According to optB88-vdW, TaVWRu (P4mm) has a density of states N(E) averaged over approximately EF ± 0.2 eV of 0.531 states/eV per atom and a Fermi velocity averaged over the Fermi surface of 3.141 10⁵ m/s. At the LDA level, ordered Ta0.5Nb0.5Pd (P4/mmm) shows a formation energy per atom of -0.34 eV/atom. According to MACE-MPA-0 (machine-learned potential), InGa2BSb4 (R3m) has a formation energy per atom of 0.13 eV/atom. As measured, SrBr2 (P4/n) has a volume of 32.22 Å³/atom (diffraction). At the optB88-vdW level, beta-SrBr2 (Fm-3m) shows a V/N of 33.9 Å³/atom. At the r2SCAN level, LiMg2NTe (P4/mmm) shows a calculated band gap Eg of 1.40 eV. In the lab, CaGaGeH (P3m1) shows a volume of 17.90 Å³/atom (diffraction). At the HSE06 level, CaGaGeH (P3m1) shows a V/N of 17.7 Å³/atom. According to HSE06, LaNiO2 (P4/mmm) has a net magnetization of 0.24 Bohr magnetons per atom. At the r2SCAN level, Al6PAs4Sb (P3m1) (on the lattice of Ga6PAs4Sb) shows a calculated min. direct gap of 1.046 eV. At the r2SCAN level, CaCdAg4 (F-43m) shows an electrical resistivity at 300 K of 15.1 μΩ·cm. At the GW (G0W0 from HSE06) level, ordered Cd0.5Zn0.5S0.25Se0.75 (R3m) shows a calculated band gap Eg of 1.95 eV. According to optB88-vdW, LiThNSe (R-3m) has a formation energy per atom of -1.84 eV/atom. According to PET-OMat-S (machine-learned potential), Au2MgSiTe4 (I-4) has a V/N of 31.4 Å³/atom.